formula	space group	system	method	remark	result	lab value
ordered Ti₀.₅Zr₀.₅Zn	Fm3̄m	-	PBEsol	doubtful: two programs disagree under PBEsol	electron-phonon coupling constant λ 0.071	-
La2PdZnAs2O2	P-4m2	-	HSE06	without LO-TO splitting	top optical phonon 438 cm⁻¹	-
C1 Co1 Mg1 Ni2	P4/mmm	-	HSE06	-	calculated band gap 0.00 eV	-
KGaO2	Pna21	-	MACE-MPA-0+D3(BJ) (machine-learned potential)	-	bulk modulus 62 GPa	-
L12 FePd3	Pm-3m	-	OFR2	-	volume 14.1 Å³ per atom	-
half-Heusler TiPtGe	F4̄3m	-	WC	-	lowest optical phonon at the zone centre (negative if imaginary) 191.7 cm⁻¹	-
ordered Mg₀.₅Zn₁.₅Cu	P6/mmm	-	PBEsol	-	resistivity at 300 K 9.3 μΩ cm	-
Ca1 Mn2 O8	P3̄m1	-	r²SCAN+D3(BJ)	-	volume 14.3 Å³ per atom	-
TaPt	P4/mmm	-	r2SCAN	-	resistivity from phonons at 300 K (in the basal plane) 10.14 μΩ cm; resistivity from phonons at 300 K (along c) 9.593 μΩ cm; electron-phonon coupling constant λ 0.333; electrons' mean free path at 300 K 10.11 nm	-
RbNa2P	Pmmn	on the lattice of CsNa2P	r²SCAN0	-	calculated band gap 1.50 eV	-
2H-tungsten(IV) sulfide	P6₃/mmc	+4.5% [0001]/[11̄00] shear strain	r²SCAN+D3(BJ)	-	calculated band gap 1.11 eV	unstrained WS2 (P63/mmc): band gap 1.38 eV
La2Zr2O7	C2/m	-	evGW0@r²SCAN	-	calculated smallest direct gap 5.944 eV	-
Ag3 Pd3 Sn2	P6̄m2	-	AM05	-	density of states within about 0.2 eV of the Fermi level 0.427 states/eV per atom	-
Cu1 Hf5	P4/mmm	-	LDA	doubtful: it includes the strain energy of another functional's geometry	energy of formation -0.01 eV per atom	-
Ga4 Mn1	Im3̄m	biaxially strained by +2% in the (111) plane	PBEsol+DMFT	-	largest lasting moment of a d shell in the paramagnet 0.745 μB; largest instantaneous moment of a d shell 2.052 μB; mass enhancement of the quasiparticles 1.765	-
ordered ZrSi₀.₅Ge₀.₅O₄	I4̄m2	biaxially strained by +2% in the (110) plane	SevenNet-l3i5 (machine-learned potential)	-	energy relative to the unstrained cell 8.184 meV/atom; mean in-plane stress, positive in tension 5.539 GPa	-
Hf4 N1	Pm3̄m	-	r2SCAN	-	energy of formation -0.80 eV per atom	-
Cl5 F1 Ti1 Zr1	I4mm	-	vdW-DF-C09	not the ground state	net moment 0.25 μB per atom	-
As1 Mg2 N3	Cmc2₁	-	PET-OMat-S (machine-learned potential)	-	volume 12.4 Å³ per atom	-
aluminium antimonide	P6₃/mmc	biaxially strained by +2% in the (0001) plane	PBEsol	-	lowest optical phonon at the zone centre (negative if imaginary) 107.3 cm⁻¹	-
C3 Pb1 Si3 Sn1	Pm	biaxially strained by +1% in the (001) plane	LDA	-	volume 15.1 Å³ per atom	-
Ni1 Pd2	I4/mmm	uniaxially strained by +1% along [001]	PBEsol	-	volume 13.3 Å³ per atom	-
C1 S1 Ti2	R3m	lattice parameters set to Hf₂CS values	WC	-	mean Fermi velocity 2.713 10⁵ m/s	-
Cl5 K2 O1 W1	I4mm	lattice parameters set to Rb₂WOCl₅ values	v2-sregTM	-	density of states within about 0.2 eV of the Fermi level 0.444 states/eV per atom	-
Co2 Ga1 Y3	P4/mmm	(001) plane strained biaxially by -2.25%, remaining dimensions unchanged	r2SCAN	without LO-TO splitting	top optical phonon 195 cm⁻¹	-
Be1 Te3 Zn2	P3m1	at a pressure of 1 GPa	r2SCAN	-	lattice constant a 4.193 Å; lattice constant c 10.29 Å; density 5.537 g/cm³; mean distance to the nearest neighbour 2.532 Å	-
Ag1 Cu1 Mg1 Zr1	F4̄3m	-	HSE06	-	elastic constant C44 58.46 GPa; Poisson's ratio (Hill average) 0.311; longitudinal speed of sound in a polycrystal 4.800 km/s; transverse speed of sound in a polycrystal 2.515 km/s; elastic Debye temperature 321.1 K	-
Au2 Cd2 Mg1 Y1	P3̄m1	(0001) plane strained biaxially by +1.5%, remaining dimensions unchanged	PBEsol	-	calculated band gap 0.00 eV	-
VNi	P21/m	-0.8% uniaxial strain along [010]	PBEsol	-	lowest optical phonon at the zone centre (negative if imaginary) 132.4 cm⁻¹	-
Al3 V2 Zn3	C222	-	HSE03	doubtful	elastic Debye temperature 482.2 K	-
Zr2S	P-3m1	-	r2SCAN	-	energy of formation -1.27 eV per atom	-
magnesium germanium nitride	R3̄m	-	PET-OMat-S+D3(BJ) (machine-learned potential)	without LO-TO splitting	top optical phonon 690 cm⁻¹	-